First-principles data

| Crystal | Space group | Functional | Remark | Result | experiment |
|---|---|---|---|---|---|
| Ba2ZrSnO6 | P4/mmm | DFT (PBEsol) | - | one-third of the trace of the high-frequency dielectric tensor 4.699; mean long-wavelength refractive index 2.168; birefringence Δn (ne − no) -0.007 | - |
| ordered Hf0.5Ti0.5S2 | Pc | DFT (PBE) | doubtful | one-third of the trace of the high-frequency dielectric tensor 15.49; mean long-wavelength refractive index 3.936 | - |
| Sn2GeS3Se3 | P31m | PBE+D3(BJ) | doubtful | one-third of the trace of the high-frequency dielectric tensor 10.96; mean long-wavelength refractive index 3.310 | - |
| zinc-blende ZnS | F-43m | DFT (PBE) | - | one-third of the trace of the high-frequency dielectric tensor 5.928 | electronic permittivity = 5 (zincblende) |
| ScAlB2N4 | Pm | DFT (PBE) | - | one-third of the trace of the high-frequency dielectric tensor 5.995; mean long-wavelength refractive index 2.449 | - |
| rock-salt AgBr | Fm-3m | DFT (PBE) | - | one-third of the trace of the high-frequency dielectric tensor 5.925; mean long-wavelength refractive index 2.434; birefringence Δn (ne − no) 0.000 | electronic permittivity = 4.6, refractive index = 2.252 (bromargyrite, at 589 nm) |
| NaLiCoAlO4 | Cm | DFT (PBEsol) | doubtful | one-third of the trace of the high-frequency dielectric tensor 4.945; mean long-wavelength refractive index 2.224 | - |
| Na2TeO3 | P-3 | DFT (PBEsol) | - | one-third of the trace of the high-frequency dielectric tensor 3.243; mean long-wavelength refractive index 1.801; birefringence Δn (ne − no) -0.118 | - |
| NaLi2Sb | P63mc | DFT (LDA) | doubtful | one-third of the trace of the high-frequency dielectric tensor 8.027; mean long-wavelength refractive index 2.833 | - |
| B1 LiCl | - | DFT (PBEsol) | - | one-third of the trace of the high-frequency dielectric tensor 3.073; mean long-wavelength refractive index 1.753; birefringence Δn (ne − no) 0.000 | electronic permittivity = 2.68, refractive index = 1.662 (at 589 nm, 298 K) |
| SnGe2Si9 | Cm | DFT (PBEsol) | doubtful | one-third of the trace of the high-frequency dielectric tensor 14.58; mean long-wavelength refractive index 3.818 | - |
| LiMgF3 | Cmcm | DFT (PBEsol) | - | one-third of the trace of the high-frequency dielectric tensor 2.058; mean long-wavelength refractive index 1.435 | - |